C10H10Cl4N2Pt (C2/m, No. 12) (at 3 GPa) was studied in HSE06+D3(BJ), where its V/N equals 10 Å^3/atom. Measurements on C10H10Cl4N2Pt (C2/m) at ambient pressure find a volume of 11.74 Å³/atom (173 K, diffraction).

Within GGA-PBEsol, MgAg2MnO4 (P2/m) (-0.75% biaxial strain in the (001) plane) is found to have a maximum local spin moment of 2.518 μ_B, a strain energy Es of 1.056 meV/atom and a mean in-plane stress (negative in compression) of -1.968 GPa.

Within GGA-PBEsol, IrGe (Pnma, No. 62) (at 12 GPa) is found to have a DOS near EF (about ±0.2 eV) of 0.488 states/eV per atom.

TiNbC (P3m1, No. 156) (P3m1 order with 25% unlike pairs) was studied in PET-OMat-S (machine-learned potential), where its V/N equals 14 Å^3/atom.

ScZrTaO6 (P-31c, No. 163) was studied in GGA-PBEsol, where its static εr equals 36.

BaHgZn2 (R3m, No. 160) was studied in HSE (remark: without LO-TO splitting), where its highest-frequency Γ mode without LO–TO splitting equals 148 cm-1.

Within GGA-PBEsol, Sc4BP2 (I4/mmm, No. 139) is found to have a formation enthalpy of -0.8 eV atom⁻¹.

Within GGA-PBEsol, In2Ga3Al3As8 (P3m1, No. 156) (remark: doubtful: the gap is so narrow that the bands may be inverted) is found to have a CBM effective mass of 0.04 m_e.

Within LAK, CoNiW2P4 (P-3m1, No. 164) (at 4.5 GPa) is found to have a calculated VBM–CBM gap of 0.0 eV.

Co2NiCu5 (C2/m) was studied in r²SCAN, where its DOS near EF (about ±0.2 eV) equals 0.570 states/eV per atom, its spin polarisation in the vicinity of the Fermi level equals -48.50 % and its maximum local spin moment equals 1.914 μ_B.

Ag2CoI4 (P-42m, No. 111) (spins up-up-down) was studied in sX-LDA, where its calculated VBM–CBM gap equals 3.1 eV.

Ba2Nb5O9 (P4/mmm, No. 123) (+3% biaxial strain in the (001) plane) was studied in r²SCAN, where its DOS near EF (about ±0.4 eV) equals 0.196 states/eV per atom, its strain energy Es equals 29.87 meV/atom and its mean in-plane stress (negative in compression) equals 11.16 GPa.

InB6N4Sb3 (Imm2, No. 44) was studied in MS-PBEl, where its DOS near EF (about ±0.4 eV) equals 0.134 states/eV per atom.

MoCu2 (I4/mmm, No. 139) was studied in r²SCAN, where its elastic stiffness c13 equals 173.8 GPa, its elastic stiffness c33 equals 227.3 GPa, its elastic stiffness c44 equals 122.6 GPa, its Poisson's ratio (Hill) equals 0.346, its polycrystalline longitudinal sound velocity equals 5.497 km/s and its transverse sound velocity vt of the polycrystalline aggregate equals 2.668 km/s.

C10H12P2O4 (P-1, No. 2) (at 1 GPa) was studied in rVV10, where its CBM effective mass equals 1.49 m_e.

Mg2GeS4 (P-3m1) was studied in DD-RSH-CAM, where its calculated Eg (direct) equals 3.377 eV.

Within r²SCAN, LaWO4 (Cmmm, No. 65) is found to have a formation enthalpy of -2.7 eV atom⁻¹.

Li2AgAsSeS3 (Cm) was studied in HSEsol, where its calculated Eg (direct) equals 2.400 eV and its median of the optical transition energies equals 5.802 eV.

Rb2NaFeBr6 (Fm-3m, No. 225) was studied in mBEEF (remark: not the ground state), where its maximum local spin moment equals 3.952 μ_B.

Within r²SCAN, Ag9Cu3Sn4 (Pm) (-3% biaxial strain in the (010) plane) (remark: doubtful) is found to have a strain energy Es of 14.75 meV/atom.

Within GGA-PBEsol, SmPt2Zn2 (P4/mmm, No. 123) (+0.8% biaxial strain in the (110) plane) is found to have an out-of-plane strain ε⊥ for the (110) orientation of -1.039 %.

Au4Cu3In (I4/mmm, No. 139) was studied in PET-OMAD-S (machine-learned potential), where its elastic stiffness c44 equals 47.59 GPa, its Poisson's ratio (Hill) equals 0.426, its polycrystalline longitudinal sound velocity equals 3.372 km/s, its transverse sound velocity vt of the polycrystalline aggregate equals 1.211 km/s and its Debye characteristic temperature from elastic data equals 164.9 K.

NiTe2 (nickel ditelluride) (Pa-3, No. 205) (on the lattice of PdTe2) was studied in GGA-PBEsol, where its GH equals 24.07 GPa, its VRH Young's modulus equals 61.53 GPa, its elastic stiffness c11 equals 77.49 GPa, its elastic stiffness c12 equals 30.55 GPa, its elastic stiffness c44 equals 24.48 GPa and its Poisson's ratio (Hill) equals 0.278.

rutile tungsten dioxide (at 4.5 GPa) was studied in optB88-vdW, where its DOS near EF (about ±0.2 eV) equals 0.310 states/eV per atom.